Computed values

K2GeAs2 [Ibam], Se_As center, dopant: Se, 25%; PBE+D3; calculated largest spacing between adjacent energy levels near the Fermi level: 0.735 eV; calculated energy of the lowest unoccupied state relative to the highest occupied state: 0.000 eV
In5P2As3 [R3m]; PET-MAD-S 1.6 (machine-learned potential) (remark: without LO-TO splitting); ω_max(Γ): 323 cm-1
NiCoSi2 [P21]; r2SCAN; enthalpy of formation: -0.45 eV/atom
HfTi2VO8 [Pm], Fe substituting for Ti (site 2 of 2), 1 in 4; BLYP (remark: doubtful: the moment doesn't fit the electron count, so bands are partly filled on this k-mesh); total spin moment per cell: 5.894 Bohr magnetons; largest single-site spin moment (m_max): 3.846 Bohr magnetons
AlZr2C MAX phase [P63/mmc], neutral V_Al center, periodic cell with 32 atoms; LDA; N(E) within ~0.4 eV of EF: 0.471 states/eV per atom
SnGeCSi5 [Amm2]; GFN1-xTB (tight binding) (remark: doubtful: it relaxed to a cell whose proportions differ from the given one's by over 8%); mean atomic volume: 19.8 Å^3/atom
AgNaN2O4 [Cm], C_N center (site 2 of 2), dopant: C, 12.5%; PBE; calculated largest spacing between adjacent energy levels near the Fermi level: 0.885 eV; calculated energy of the lowest unoccupied state relative to the highest occupied state: 0.885 eV
MoGeSi [P21/m], (0 1 0) surface, 6.8 Å thick; PBEsol; work function Φ: 4.67 eV
Ga2PAs [P3m1], (11-20) surface, 7.8 Å film; HSE06@PBE; calculated band-gap energy: 2.17 eV [lab value: bulk Ga2PAs (alloy, F-43m): band gap = 2.0 eV (300 K)]
ThSi2-type barium digermanide, (1 1 0) surface, 8.4 Å thick; r2SCAN; work function Φ: 3.18 eV
CuAl [P-6m2], (11-20) surface, 11.0 Å thick; r2SCAN; N(E) within ~0.2 eV of EF: 0.257 states/eV per atom
AlGa2InP4 [Cm], Ge_Ga center (site 2 of 2), dopant: Ge, 25%; r2SCAN; lattice constant a: 14.57 Å; lattice parameter b: 3.936 Å; c-axis length: 6.876 Å; avg. dopant–NN distance (4 neighbors): 2.441 Å; per-atom volume change ΔV/V0: 1.047 %
TiSSe [P3m1], two-dimensional crystal, 5-layer stack; PBE+D3(BJ); average nearest-neighbor distance ⟨dNN⟩: 2.450 Å; thickness between the outermost atoms: 26.03 Å; average spacing between adjacent layers: 5.759 Å
HfTiN2 [C2/m], (010) surface, 4.6 Å film; PBEsol; work function Φ: 3.42 eV
bcc Fe [Im-3m], Co substituting for Fe, 1 in 32; LDA; spin polarisation of the electronic states near the Fermi level: 28.93 %; largest single-site spin moment (m_max): 2.158 Bohr magnetons
Al4Ni3 [C2/m], (0 0 1) surface, 13.5 Å thick; RPBE; work function Φ: 4.01 eV